Calculated properties

formula	symmetry	system	lab value	theory	remark	result
Au1 Na3 O2	P42/mnm	Mn on the Au site, on 1 of 8 sublattice sites	-	r2SCANh	-	calculated widest gap near the Fermi level 1.810 eV; calculated gap between filled and empty levels 1.810 eV; net spin moment of the cell 4 μB; largest spin moment on one atom 3.938 μB
B3 Ca4 O10 Sm1	Cm	-	-	hybrid DFT (HSE06)	doubtful	calculated widest gap near the Fermi level 4.552 eV
Al1 As4 Ga3	P3m1	neutral As-on-Ga antisite (site 2 of 6), 48-atom simulation cell	Ga0.75Al0.25As (alloy, F-43m): band gap 1.81 eV (film, 300 K, direct, reflectivity)	hybrid DFT (HSE06)	-	calculated widest gap near the Fermi level 0.474 eV; calculated gap between filled and empty levels 0.474 eV
magnesium orthosilicate (Mg2SiO4)	P-3m1	Ru on the Mg site (site 1 of 2), on 1 of 8 sublattice sites	undoped Mg2SiO4 (forsterite, Pnma): band gap 8.7 eV (300 K, normal-incidence specular reflectance)	vdW-DF3-opt1	doubtful	calculated widest gap near the Fermi level 2.907 eV
InAsO4	Cmcm	neutral In vacancy, 36-atom cell	-	hybrid DFT (HSE06)	doubtful	calculated widest gap near the Fermi level 1.797 eV
alpha-Zr2N2S	-	O on the N site, on 1 of 12 sublattice sites	Zr2N2S (P63/mmc): optical gap 2.9 eV (film, nanostructure, 99 nm, ellipsometry)	AM05	-	calculated widest gap near the Fermi level 0.690 eV; calculated gap between filled and empty levels 0.000 eV
Hg1 Te4 Zn3	R3m	Br on the Te site (site 4 of 4), on 1 of 16 sublattice sites	-	DFT (r2SCAN)	-	calculated widest gap near the Fermi level 0.501 eV; calculated gap between filled and empty levels 0.000 eV
Br1 Li10 N3	P-6m2	neutral interstitial Xe atom, 28-atom simulation cell	-	sX-LDA	-	calculated widest gap near the Fermi level 2.147 eV; calculated gap between filled and empty levels 2.147 eV
Cl6 Fr2 In1 Sc1	Fm-3m	-	-	DFT (PBEsol)	-	calculated widest gap near the Fermi level 2.455 eV; calculated gap between filled and empty levels 2.455 eV
NaSrBO3	P21/c	Cd substituting for Na, 1 in 8	-	DFT (r2SCAN)	-	calculated widest gap near the Fermi level 2.407 eV; calculated gap between filled and empty levels 0.660 eV
Ba2 Ge1 Se4	P21/m	S on the Se site (site 2 of 3), on 1 of 16 sublattice sites	-	hybrid DFT (HSE06)	-	calculated widest gap near the Fermi level 2.481 eV; calculated gap between filled and empty levels 2.481 eV
Cd3 Se2 Te2 Zn1	Pm	neutral Te vacancy (next to 2 Cd and 2 Zn), 32-atom simulation cell	-	DFT (PBEsol)	-	calculated widest gap near the Fermi level 1.082 eV; calculated gap between filled and empty levels 1.082 eV